PBE run on Y2PdInSn4 (space group P4/mmm), +3% uniaxial strain along [110] finished: computed E_gap = 0.0 eV
PET-MAD-S 1.6 (machine-learned potential) run on ordered Sn0.25Si0.25Ge0.5 (space group R3m, no. 160), -3% (0001) biaxial strain finished: cell volume per atom = 24 Å3/atom
PBE run on TiW (space group Cmmm, no. 65), +2% (010) biaxial strain finished: cell parameter a = 3.236 Å, length of lattice vector b = 4.458 Å, c = 4.575 Å, crystallographic density Dx = 11.66 g cm⁻³, mean nearest-neighbor separation = 2.754 Å, smallest first-neighbour distance of tungsten = 2.754 Å
PBEsol run on rutile zinc(II) fluoride (space group P42/mnm, no. 136), uniaxially strained by +1.6% along [100] finished: E_strain = 0.364 meV atom⁻¹, uniaxial stress (+ tensile, − compressive) = 0.743 GPa
PBEsol run on TiReFeIr (space group P4mm), on the lattice of TiReFeCo finished: computed E_gap = 0.0 eV
PBE+D3(BJ) run on NbPBr (space group P-6m2), -0.5% biaxial strain in the (0001) plane finished: cell volume per atom = 20 Å3/atom
PBEsol run on SiGe (space group P21/m), -2.4% biaxial strain in the (001) plane finished: cell volume per atom = 21 Å3/atom
MACE-MPA-0 (machine-learned potential) run on Li2Ag3 (space group I4/mmm) finished: formation energy = -0.2 eV atom⁻¹
PBE run on zeta′-Ag2Ga, +1% (0001) biaxial strain finished: E_strain = 1.554 meV atom⁻¹, ⟨σ∥⟩ (tension positive) = 1.509 GPa
GW (G₀W₀@PBE) run on cubic perovskite lanthanum aluminium oxide, uniaxially strained by -3% along [110] finished: computed smallest direct gap = 4.612 eV [expt.: unstrained LaAlO3 (perovskite, R-3c): band gap = 5.6 eV]
PET-MAD-S 1.6 (machine-learned potential) run on ordered Zr0.5Ti1.5NbN3 (space group P4/mmm, no. 123), uniaxially strained by +1.5% along [100] finished: E_strain = 2.003 meV atom⁻¹, uniaxial stress (+ tensile, − compressive) = 3.994 GPa
PBEsol run on Ca2GaSi (space group Amm2, no. 38) finished: crystallographic density Dx = 3.036 g cm⁻³, mean nearest-neighbor separation = 2.804 Å, cell parameter a = 4.054 Å, length of lattice vector b = 4.390 Å, c = 10.94 Å, mean bond length between the Si site and its 2 nearest neighbours = 2.515 Å
MACE-MPA-0 (machine-learned potential) run on WO3 (space group Pm-3m) finished: cell volume per atom = 14 Å3/atom [expt.: WO3 (P21/c): volume = 13.22 Å³/atom (diffraction)]
PBE run on WC-type niobium(III) nitride, +0.5% (0001) biaxial strain finished: cell parameter a = 2.974 Å, c = 2.876 Å, crystallographic density Dx = 8.056 g cm⁻³, mean nearest-neighbor separation = 2.240 Å, smallest first-neighbour distance of niobium = 2.240 Å, longest Nb bond length in the first coordination shell = 2.240 Å [expt.: unstrained NbN (WC type, P-6m2): a = 2.95, c = 2.772 Å (N-deficient, NbN0.80-NbN0.90); unstrained NbN (fcc, Fm-3m): density = 8.4 g/cm³ (298 K)]
SevenNet-0 (machine-learned potential) run on InSc3Al2N6 (space group P3m1, no. 156) finished: incompressibility = 150 GPa
PBEsol run on CaF2-type PtGa2, same cell size and shape as PtAl2 finished: mean nearest-neighbor separation = 2.557 Å, mean bond length between the Ga site and its 4 nearest neighbours = 2.557 Å
PW91 run on B2 MnZn (space group Pm-3m, no. 221), +0.8% (001) biaxial strain finished: magnetic moment = 0.0 μ_B/atom
PET-OMat-S (machine-learned potential) run on lithium aluminum disulfide (space group P3m1, no. 156), +3% (0001) biaxial strain finished: cell volume per atom = 21 Å3/atom
PET-OMat-S (machine-learned potential) run on Sn3TeSSe4 (space group Cm, no. 8) (remark: doubtful: it relaxed to a cell whose proportions differ from the given one's by over 8%) finished: formation energy = -0.3 eV atom⁻¹
PBEsol run on L12 Fe3Pt (space group Pm-3m, no. 221), uniaxially strained by +2% along [001] finished: magnetic moment = 2.0 μ_B/atom [expt.: unstrained Fe0.75Pt0.25 (alloy, Fm-3m): saturation moment per atom = 2.02 μB (experiment)]
PBE0 run on YAl2GaN4 (space group Cmmm), +4.5% biaxial strain in the (010) plane finished: computed smallest direct gap = 3.229 eV
PBE+D3(BJ) run on Ga2AlB3Sb6 (space group P3m1, no. 156) finished: density of states within about 0.4 eV of the Fermi energy = 0.403 states/eV per atom
SevenNet-0 (machine-learned potential) run on B2 LuAu, +1% (001) biaxial strain finished: cell volume per atom = 22 Å3/atom [expt.: unstrained LuAu (Pm-3m): volume = 21.35 Å³/atom (diffraction)]
PET-MAD-S 1.6 (machine-learned potential) run on Sc4BN5 (space group C2/m, no. 12) finished: lowest q = 0 optical phonon frequency ν_opt (minus sign if imaginary) = -610.6 cm^-1
PBE run on barium metastannate (space group R32, no. 155) finished: me* = 0.34 m₀ [expt.: BaSnO3 (cubic perovskite, Pm-3m): electron mass = 0.19 m_e (film, 1.6e+19 carriers per cm³, at or below this carrier density)]
rev-vdW-DF2 run on Cd2Pd (space group I4/mmm) (remark: without LO-TO splitting) finished: highest optical phonon frequency at Γ = 142 cm^-1
PET-OMAD-S (machine-learned potential) run on In3Ga2BN6 (space group P3m1, no. 156) finished: lowest q = 0 optical phonon frequency ν_opt (minus sign if imaginary) = -164.4 cm^-1
r2SCAN+D3(BJ) run on Ag2CuSn (space group I-4m2, no. 119) (remark: doubtful: it includes the strain energy of another functional's geometry) finished: formation energy = 0.1 eV atom⁻¹
vdW-DF2 run on Hg6S2Se3Te (space group P3m1, no. 156), -1% (0001) biaxial strain finished: computed E_gap = 0.0 eV
AM05 run on PdH (space group Fm-3m), +1.6% biaxial strain in the (001) plane finished: density of states within about 0.2 eV of the Fermi energy = 0.242 states/eV per atom, mean Fermi velocity ⟨vF⟩ = 7.546 10⁵ m/s
PBEsol run on CuPt-ordered GaAlAs2 (space group R3m), -1.5% uniaxial strain along [0001] finished: ⟨ε⊥⟩ = 0.322 %
PBEsol run on MnFe2 (space group Fmmm, no. 69), -1.5% (001) biaxial strain finished: cell volume per atom = 10 Å3/atom